Simulation summary

| Formula | Space group | System | Theory | Remark | Result | experimental value |
|---|---|---|---|---|---|---|
| hexagonal RuCu3 | P-6m2, hexagonal | - | r2SCAN+SOC | - | average volume per atom 12.2 Å3/atom | - |
| orthorhombic GaAl2N3 | Immm, orthorhombic | +0.75% biaxial strain in the (010) plane | evGW0@r2SCAN | - | theoretical direct band gap 4.511 eV | GaAl2N3 (alloy, P63mc): band gap 4.87 eV (film, optical transmittance and reflectance) |
| hexagonal WPtCu | P-6m2, hexagonal | - | optB88-vdW | - | ρλ perpendicular to the c-axis 16.09 10⁻¹⁶ Ω m²; out-of-plane (c-axis) ρλ product 7.563 10⁻¹⁶ Ω m² | - |
| MgGeSe2 | P-3m1 | - | vdW-DF3-opt2 | - | formation energy per atom -0.73 eV per atom | - |
| Ti3S5O | P31m | - | HSE06+D3(BJ) | - | average volume per atom 17.3 Å3/atom | - |
| orthorhombic MgCd3SeTe3 | Amm2, orthorhombic | - | GLLB-SC | - | hole conductivity effective mass (directional harmonic mean) 0.303 m_0 | - |
| orthorhombic Sr2CuAgF8 | Fmmm, orthorhombic | - | HSE06 hybrid DFT | - | average volume per atom 15.1 Å3/atom | - |
| orthorhombic Sr2IrRuFe2Sn4 | C222, orthorhombic | - | r2SCAN meta-GGA | doubtful; without LO-TO splitting | maximum zone-center phonon frequency (no LO-TO splitting) 215 cm⁻¹ | - |
| rhombohedral ScGaAl2N4 | R3m, rhombohedral | +0.75% biaxial strain in the (0001) plane | r2SCAN meta-GGA | - | average volume per atom 11.8 Å3/atom | - |
| monoclinic InTaSe4 | P2/c, monoclinic | - | HISS+SOC | doubtful | theoretical E_gap 0.43 eV | - |
| tetragonal Cd2STe | I-42d, tetragonal | - | DFT (PBEsol) | - | wavenumber of the lowest-lying optical phonon at the Brillouin zone centre (negative if imaginary) 40.38 cm⁻¹ | - |
| orthorhombic CoIrGe2 | Pmc21, orthorhombic | - | PBEsol+DMFT | - | largest persistent d-electron local moment in the paramagnet 0.144 μ_B; instantaneous d-shell moment (maximum over sites) 1.356 μ_B; quasiparticle mass enhancement 1/Z 1.204 | - |